{"compound": "O'3-sodium nickel oxide", "system": "-2.4% biaxial strain in the (001) plane", "method": "DFT (r2SCAN)", "lattice parameter along the a axis [Å]": 5.197, "b-axis lattice constant [Å]": 2.761, "unit-cell parameter c [Å]": 5.588, "D_calc [g/cm3]": 5.006, "avg. NN distance r_NN [Å]": 1.986, "min. O–1NN distance [Å]": 1.885, "lab value": "NaNiO2 (C2/m): a = 5.319, b = 2.845, c = 5.583 Å (Rietveld refinement of powder X-ray and neutron diffraction, on the paper's own axes); unstrained NaNiO2 (monoclinic low-temperature form, C2/m): density 4.72 g/cm³"}
{"compound": "Nb2CN", "space_group": "R-3m", "system": "-0.8% uniaxial strain along [0001]", "method": "DFT-PBE", "lattice parameter along the a axis [Å]": 3.161, "unit-cell parameter c [Å]": 15.38, "D_calc [g/cm3]": 7.930, "avg. NN distance r_NN [Å]": 2.204, "min. Nb–1NN distance [Å]": 2.177, "distance from Nb to its farthest first-shell neighbor [Å]": 2.285}
{"compound": "ordered Hf0.5Zr0.5Se3", "system": "2D slab", "method": "DFT-PBEsol", "lattice parameter along the a axis [Å]": 3.707, "b-axis lattice constant [Å]": 5.338, "avg. NN distance r_NN [Å]": 2.550, "out-of-plane distance between the outermost atoms [Å]": 6.137, "min. Zr–1NN distance [Å]": 2.724, "distance from Zr to its farthest first-shell neighbor [Å]": 2.842}
{"compound": "ordered Zr0.5Ti0.5N", "space_group": "P3m1", "system": "+0.5% biaxial strain in the (0001) plane", "method": "DFT (LDA)", "lattice parameter along the a axis [Å]": 3.102, "unit-cell parameter c [Å]": 15.03, "D_calc [g/cm3]": 6.649, "avg. NN distance r_NN [Å]": 2.168, "min. Zr–1NN distance [Å]": 2.234, "distance from Zr to its farthest first-shell neighbor [Å]": 2.243}
{"compound": "antiperovskite Cr3GaN", "method": "DFT-PBEsol", "lattice parameter along the a axis [Å]": 3.777, "D_calc [g/cm3]": 7.385, "avg. NN distance r_NN [Å]": 2.045, "min. N–1NN distance [Å]": 1.889, "distance from N to its farthest first-shell neighbor [Å]": 1.889, "lab value": "a = 3.876 Å (perovskite)"}
{"compound": "ordered Mg0.5Hg0.5Cl2", "space_group": "P-4m2", "method": "PBE+D3(BJ)", "remark": "doubtful", "lattice parameter along the a axis [Å]": 4.078, "unit-cell parameter c [Å]": 9.588}
{"compound": "Pb3Cd2Se5", "space_group": "C2/m", "system": "+2% biaxial strain in the (001) plane", "method": "DFT (r2SCAN)", "lattice parameter along the a axis [Å]": 13.46, "b-axis lattice constant [Å]": 6.186, "unit-cell parameter c [Å]": 9.351, "D_calc [g/cm3]": 7.459, "avg. NN distance r_NN [Å]": 2.877, "min. Cd–1NN distance [Å]": 2.786}
{"compound": "copper germanium telluride (Cu2GeTe3)", "space_group": "Imm2", "system": "-2% biaxial strain in the (100) plane", "method": "DFT-PBEsol", "lattice parameter along the a axis [Å]": 4.359, "b-axis lattice constant [Å]": 12.31, "unit-cell parameter c [Å]": 5.748, "D_calc [g/cm3]": 6.273, "avg. NN distance r_NN [Å]": 2.533, "min. Ge–1NN distance [Å]": 2.599, "lab value": "Cu2GeTe3 (Imm2): a = 4.212 Å (X-ray powder diffraction, on the paper's own axes); unstrained Cu2GeTe3 (phase not stated): density 5.92 g/cm³"}
{"compound": "Ni2Zn3Si", "space_group": "Fd-3m", "system": "at 3 GPa", "method": "DFT-PBE", "lattice parameter along the a axis [Å]": 10.66, "D_calc [g/cm3]": 7.498, "avg. NN distance r_NN [Å]": 2.402, "min. Zn–1NN distance [Å]": 2.478, "distance from Zn to its farthest first-shell neighbor [Å]": 2.831, "volume change [%]": -2.138, "lab value": "Ni2Zn3Si (eta (unfilled Ti2Ni type), Fd-3m) at ambient pressure: a = 10.718 Å"}
{"compound": "ordered CuIn0.5Al0.5O2", "space_group": "C2/m", "system": "-0.5% biaxial strain in the (010) plane", "method": "DFT-PBEsol", "lattice parameter along the a axis [Å]": 11.46, "b-axis lattice constant [Å]": 3.067, "unit-cell parameter c [Å]": 5.398, "D_calc [g/cm3]": 5.888, "avg. NN distance r_NN [Å]": 1.879, "min. O–1NN distance [Å]": 1.829}
{"compound": "HfAsI", "space_group": "P3m1", "system": "-2% biaxial strain in the (0001) plane", "method": "PBE+D3(BJ)", "lattice parameter along the a axis [Å]": 3.778, "unit-cell parameter c [Å]": 6.402, "D_calc [g/cm3]": 7.982, "avg. NN distance r_NN [Å]": 2.721, "min. As–1NN distance [Å]": 2.585, "distance from As to its farthest first-shell neighbor [Å]": 2.585}
{"compound": "CuAl3", "space_group": "Cmmm", "method": "DFT-PBE", "lattice parameter along the a axis [Å]": 5.491, "b-axis lattice constant [Å]": 7.842, "unit-cell parameter c [Å]": 2.803, "D_calc [g/cm3]": 3.975, "avg. NN distance r_NN [Å]": 2.746}
{"compound": "Y3Co13C2", "space_group": "P6/mmm", "method": "DFT-PBE", "lattice parameter along the a axis [Å]": 4.980, "unit-cell parameter c [Å]": 10.58}
{"compound": "Cu2HgSnS4", "space_group": "I-42m", "method": "DFT-PBE", "lattice parameter along the a axis [Å]": 5.639, "unit-cell parameter c [Å]": 11.06, "D_calc [g/cm3]": 5.425, "avg. NN distance r_NN [Å]": 2.379, "minimum distance from Hg to any other atom [Å]": 2.596, "lab value": "a = 5.58 Å (tetragonal), density 5.66 g/cm³ (tetragonal, calculated from X-ray cell)"}
{"compound": "TlCoAsO4", "space_group": "C2/c", "method": "PBE+U", "lattice parameter along the a axis [Å]": 7.298, "b-axis lattice constant [Å]": 7.292, "unit-cell parameter c [Å]": 19.23, "β (conventional cell) [deg]": 92.90}
{"compound": "Hf3CoPd2Si3", "space_group": "P21/m", "method": "DFT-PBE", "lattice parameter along the a axis [Å]": 6.577, "b-axis lattice constant [Å]": 3.865, "unit-cell parameter c [Å]": 11.08, "β (conventional cell) [deg]": 91.20}